DFT results

In experiments on unstrained PbTe (rocksalt, Fm-3m), the smallest direct gap is 0.32 eV (300 K, direct). Within GW (G0W0 from PBE), rock-salt PbTe in Fm-3m (ε_biax = +0.5% in the (001) plane) is found to have a calculated smallest direct gap of 1.083 eV. AgCd in Pm-3m was studied in r²SCAN, where its density of states within about 0.2 eV of the Fermi level equals 0.245 states/eV per atom, its mean Fermi velocity equals 15.12 10⁵ m/s, its Drude plasma energy (mean over directions) equals 9.326 eV and its resistivity times mean free path, ρλ (mean over directions) equals 9.023 10⁻¹⁶ Ω m². TiMo in Pm-3m (lattice parameters set to TiRu values) was studied in LDA, where its calculated band gap equals 0.00 eV. antifluorite Na2Se in Fm-3m was studied in PBEsol, where its shear modulus (Hill average) equals 15.54 GPa, its Young's modulus (Hill average) equals 38.73 GPa, its elastic constant C11 equals 46.31 GPa, its elastic constant C12 equals 15.06 GPa and its elastic constant C44 equals 15.48 GPa. FeB-type ZrSi was studied in PBEsol, where its elastic Debye temperature equals 530.8 K. Mo3Ag in Pm-3n was studied in PBEsol, where its volume equals 15.5 Å³ per atom. Al3P2Sb in I-4m2 (lattice parameters set to Ga3P2Sb values) was studied in HSE06@PBE, where its calculated smallest direct gap equals 1.824 eV. As measured, NaI (Fm-3m) has a Poisson's ratio of 0.27 (polycrystal, 298 K), a longitudinal speed of sound of 2.72 km/s (298 K), a transverse speed of sound of 1.518 km/s (NaCl structure, polycrystal, derived from elastic constants and density, VRH average) and a Debye temperature of 164 K (rocksalt, calorimetric, low-temperature limit). Within PET-OMAD-S (machine-learned potential), NaI in Fm-3m is found to have a Poisson's ratio (Hill average) of 0.262, a longitudinal speed of sound in a polycrystal of 2.672 km/s, a transverse speed of sound in a polycrystal of 1.517 km/s and an elastic Debye temperature of 156.7 K. As measured, unstrained CaO (phase not stated) has an electron mass of 0.68 m_e (700 to 800 K, polaron, Hall mobility). Within PBE, rock-salt CaO in Fm-3m (+3.6% biaxial strain in the (001) plane, other dimensions held) is found to have a mean electron effective mass of 0.61 electron masses. In the lab, Rh (Fm-3m) at ambient pressure shows a volume of 13.75 Å³/atom (diffraction). Within PBEsol, fcc Rh (at a pressure of 20 GPa) is found to have a volume of 12.8 Å³ per atom. Within HSE06@PBE, LiPGeO4 in I-4 (lattice parameters set to LiBGeO4 values) is found to have a calculated smallest direct gap of 3.548 eV. Within PBEsol, Cr3Si-type V3Au (remark: without LO-TO splitting) is found to have a highest zone-center phonon frequency of 238 cm⁻¹.